Simulation summary

Calculations on ordered W₀.₅Mo₀.₅N in P6₃/mmc with PBEsol yield a unit-cell edge length a of 2.837 angstrom and a lattice constant c of 11.37 angstrom.
Calculations on a two-dimensional crystal of ordered WS₁.₅Se₀.₅ in Pmc2₁ (1 monolayer) with rev-vdW-DF2 (remark: doubtful) yield an ionisation energy of 5.93 eV.
Calculations on the PbBi (110) surface in P4/mmm (10.0-Å-thick slab) with PBE yield an average nearest-neighbor distance of 3.387 angstrom, a film thickness (nucleus to nucleus) of 7.303 angstrom and a shortest interatomic distance d_min of 3.337 angstrom.
With PBE, we obtain for In₃PAsSb in Imm2 a mean atomic volume of 30.7 Å^3/atom.
With PBEsol, we obtain for pyrite-type ZnSe2 in Pa-3 a unit-cell edge length a of 6.234 angstrom. As measured, it has a = 6.293 Å.
Calculations on a neutral Pb-on-Ba antisite in Ba2CaPbNb4O12 in Fmmm (40-atom cell) with r²SCAN yield a mean radial displacement of the defect's first coordination shell (positive outward) of 0.004 angstrom and a displacement d_max of the most displaced host atom of 0.240 angstrom.
Calculations on a sheet of Ta3CrTe4Se4 with LDA (remark: not the ground state) yield an E_vac − EF of 4.96 eV.
With PBEsol, we obtain for substitutional B on the C site (site 1 of 4) in ordered Ge₀.₂₅Si₀.₇₅C in P3m1 (1 of 16 replaced) a substitution energy of 1.91 eV.
Calculations on a two-dimensional crystal of ScSbSe₂Te in R3m (1 monolayer) with r²SCAN+rVV10 (remark: doubtful) yield an ionisation energy of 6.27 eV.
With PET-OMAD-S (machine-learned potential), we obtain for CsTlClBr in P4mm a G_VRH of 4.32 GPa, a modulus of elasticity (Hill average) of 11.60 GPa, an elastic constant C11 of 21.98 GPa, an elastic constant C12 of 16.14 GPa, an elastic constant C13 of 4.25 GPa and an elastic constant C33 of 20.54 GPa.
With PBE+rVV10L, we obtain for a two-dimensional crystal of 1T-TiSe₂ (thickness of 2 layers) a theoretical band-gap energy of 0.00 eV. Experiment gives TiSe2 (normal phase, 3 trilayers, P-3m1) a band gap of 0.04 eV (few layers, film, 3 layers, 300 K, ARPES lineshape fitting).
With PBE, we obtain for the rock-salt YN (110) surface in Fm3̄m (5.1-Å-thick slab) an E_vac − EF of 2.82 eV.
With MACE-MPA-0 (machine-learned potential), we obtain for ZrSc₃InGa in P3m1 a mean atomic volume of 21.8 Å^3/atom.
With PET-OMat-S (machine-learned potential), we obtain for substitutional Br on the Se site (site 1 of 2) in Na₂Ga₂Se₃ in C2/m (1 of 12 replaced) a substitution energy of 0.14 eV.
With LDA, we obtain for a two-dimensional crystal of alpha-GeSe in Pnma (thickness of 2 layers) a theoretical direct band gap of 0.667 eV. Experiment gives GeSe (Pnma) a smallest direct gap of 1.52 eV (nanostructure, 4 layers, diffuse reflectance).
With LDA, we obtain for Ni substituting for Co in fluorite-type CoSi2 in Fm-3m (1 in 8) a N(E) within ~0.4 eV of EF of 0.291 states/eV per atom.
With PET-MAD-S 1.6 (machine-learned potential), we obtain for Ca6Ag6SbAsP4 in P-6 a B0 of 65 GPa.
With PBE, we obtain for the HfNbAlC (101̄0) surface in P3̄m1 (11.1-Å-thick slab) an E_vac − EF of 3.90 eV.
With B3LYP, we obtain for ordered W₀.₂₅Mo₀.₇₅S₂ in Pmm2 a theoretical max. energy gap near EF of 1.833 eV and a theoretical ε(lowest unoccupied) − ε(highest occupied) of 1.833 eV.
Calculations on GeBi₂Te₄ in R3m (at a (0001) biaxial strain of -1.5%, indices referred to the ordered structure's axes) with LDA yield a theoretical max. energy gap near EF of 0.289 eV and a theoretical ε(lowest unoccupied) − ε(highest occupied) of 0.289 eV. In experiments on unstrained GeBi2Te4 (R-3m), the band gap is 0.23 eV.
With PBEsol, we obtain for TiCrN₂ in P4/mmm a lowest optical phonon frequency at Γ (imaginary shown as negative) of 147.2 cm^-1.
Calculations on Hf2Ni2SiGe in P-4m2 with PBE yield a mass per unit volume of 9.685 g/cm^3, an average nearest-neighbor distance of 2.514 angstrom, an average distance between Si and its 4 nearest neighbours of 2.502 angstrom and an average distance between Ge and its 4 nearest neighbours of 2.540 angstrom.
With LAK, we obtain for Li2PbGeS4 in I-42m a theoretical direct band gap of 3.019 eV.
Calculations on Ga₄AlP₂As₃ in R3m with PET-OMat-S (machine-learned potential) (remark: without LO-TO splitting) yield a highest-frequency Γ mode without LO–TO splitting of 426 cm^-1.
With PBEsol, we obtain for the LaOs₂Si₂ (100) surface in I4/mmm (8.4-Å-thick slab) a N(E) within ~0.2 eV of EF of 0.765 states/eV per atom.
Calculations on the neutral Ge vacancy in ordered WSi₁.₅Ge₀.₅ in Amm2 (36 atoms/cell) with LDA yield a N(E) within ~0.4 eV of EF of 0.309 states/eV per atom.
Calculations on the beta-Si₃N₄ (0001) surface (5.8-Å-thick slab) with HSE06@PBE yield an electron affinity (EA) of 3.35 eV. Experimentally, Si3N4 (amorphous) has an electron affinity of 2 eV.
Calculations on CuAu-ordered In₀.₅Ga₀.₅P with PBEsol yield a mean atomic volume of 22.6 Å^3/atom.
With PBEsol, we obtain for CuP₂ in P2₁/c a shortest interatomic distance d_min of 2.195 angstrom.
Calculations on AlSc₂N₃ in C2/m with LDA yield a theoretical band-gap energy of 0.23 eV.
With PBE, we obtain for GaAlS₃ in C2/m a shortest interatomic distance d_min of 2.282 angstrom.
With PBEsol, we obtain for TiO2-II in Pbcn a ΔHf of -3.14 eV/atom. As measured, TiO2 (phase not stated) has a formation enthalpy of -944.7 kJ/mol (298 K).